Simulation summary

Si$_3$C (space group P-6m2, hexagonal) by HSE06 -> calculated bandgap energy 0.00 eV
4H-Ag (space group P63/mmc), (11-20) surface, 5.7 Å film by r2SCAN+D3(BJ) -> calculated bandgap energy 0.00 eV; vs measured: bulk Ag (phase not stated): band gap = 0 eV (a metal, no gap)
Cr$_2$MoVO$_6$ (space group R3, rhombohedral) by r2SCAN -> electronic DOS in a window of about ±0.4 eV centered on the Fermi energy 0.240 states/eV per atom, spin polarisation in the vicinity of the Fermi level -99.90 %, maximum spin magnetic moment on a single atom 2.477 Bohr magnetons
LiZrCu$_2$Au$_2$ (space group Imm2, orthorhombic) by rSCAN (remark: doubtful: it includes the strain energy of another functional's geometry) -> LiZrCu$_4$–LiZrAu$_4$ mixing energy (F-43m endmembers as reference) -79.51 meV/atom
Cu$_3$Ge (space group I4/mmm, tetragonal) by HSE06 (remark: doubtful: it includes the strain energy of another functional's geometry) -> formation energy from the elements 0.00 eV atom⁻¹
ordered Cd$_{0.2}$Zn$_{0.8}$S (space group Cm, monoclinic), neutral missing S atom (VS) (site 2 of 5), 30-atom cell by optB88-vdW -> calculated maximum bandgap in the neighbourhood of the Fermi energy 1.870 eV, calculated energy gap between occupied and unoccupied states 1.870 eV; vs measured: Cd0.2Zn0.8S (alloy, F-43m): band gap = 3.25 eV (film, 190 nm, optical absorption)
Ti$_4$NbAl$_5$ (space group Cm, monoclinic) by PBEsol -> electronic DOS in a window of about ±0.4 eV centered on the Fermi energy 0.773 states/eV per atom
(010) SrSbS$_2$I surface (space group P2$_1$/m, monoclinic), 7.9 Å film by PBEsol -> CBM depth below vacuum 3.13 eV
ordered Hf$_{1.5}$Ti$_{0.5}$MoC$_2$N (space group C2, monoclinic) by TM -> volume 11.1 Å³ per atom
ordered Ga$_{0.5}$Al$_{0.5}$Te$_{0.5}$S$_{0.5}$ (space group P3m1, trigonal), Bi-for-Te substitution (BiTe), 1 in 9 by r2SCAN+rVV10 (remark: doubtful: the moment doesn't fit the electron count, so bands are partly filled on this k-mesh) -> total magnetization of the cell 0.556 Bohr magnetons, maximum spin magnetic moment on a single atom 0.101 Bohr magnetons
Ni$_6$AuIn$_3$Sn$_2$ (space group Pmm2, orthorhombic), Ga-for-Sn substitution (GaSn) (site 1 of 2), 1 in 4 by r2SCAN -> substitutional energy -0.10 eV
TbAgTe2 (space group P-421m) by r2SCAN (remark: not the ground state) -> volume 30.2 Å³ per atom
Ti$_2$Si$_2$MoC$_5$ (space group P3m1, trigonal), Pt-for-Ti substitution (PtTi) (site 1 of 2), 1 in 8 by r2SCAN -> electronic DOS in a window of about ±0.4 eV centered on the Fermi energy 0.244 states/eV per atom
InSbS$_3$ (space group C2/m, monoclinic), nanosheet, 1 layer by r2SCAN+D3(BJ)-ATM -> CBM depth below vacuum 4.51 eV
CuC$_2$N$_3$ (space group Cmcm, orthorhombic), Pt-for-Cu substitution (PtCu), 1 in 6 by PBE0 (remark: doubtful) -> total magnetization of the cell 0.500 Bohr magnetons, maximum spin magnetic moment on a single atom 0.127 Bohr magnetons
ordered Cs$_{0.5}$Na$_{0.5}$Li$_2$Bi (space group P3m1, trigonal) by PBEsol -> mass per unit volume 4.097 g cm⁻³, average nearest-neighbor distance 2.942 Å, unit-cell parameter a 4.871 Å, c-axis lattice parameter 11.87 Å, mean bond length at the Na site for 6-fold coordination 3.304 Å, mean bond length at the Li site for 6-fold coordination 2.895 Å
LaPtAs (space group P6$_3$/mmc, hexagonal), Ag-for-Pt substitution (AgPt), 1 in 8 by HISS -> electronic DOS in a window of about ±0.4 eV centered on the Fermi energy 0.355 states/eV per atom
Ba$_3$ZrRu$_2$O$_9$ (space group P6$_3$/mmc, hexagonal) by r2SCAN -> electronic DOS in a window of about ±0.4 eV centered on the Fermi energy 0.460 states/eV per atom
CaZnHf2N4 (space group Cmcm), In substituting for Zn, 1 in 4 by r2SCAN+SOC -> substitutional energy 2.63 eV
(11-20) ordered Mg$_{0.25}$Zn$_{0.75}$Rh surface (space group R-3m, rhombohedral), 6.4 Å film by N12 (remark: doubtful: it includes the strain energy of another functional's geometry) -> surface energy γ 1.84 J/m²
NiCuAl3 (space group P3m1), neutral Cu-on-Al antisite (next to 6 Al, 3 Cu and 3 Ni), 30-atom cell, from the pure elements by PBEsol -> energy of formation 0.62 eV
K$_2$NaInBr$_4$ (space group P2/m, monoclinic), Ni-for-In substitution (NiIn), 1 in 4 by PBEsol -> substitutional energy 2.33 eV
TaNb$_2$WC$_4$ (space group R3m, rhombohedral) by r2SCAN -> formation energy from the elements -0.48 eV atom⁻¹
Ag$_7$Cu$_2$ (space group R-3, rhombohedral), Ni-for-Cu substitution (NiCu), 1 in 8 by PBEsol -> electronic DOS in a window of about ±0.4 eV centered on the Fermi energy 0.292 states/eV per atom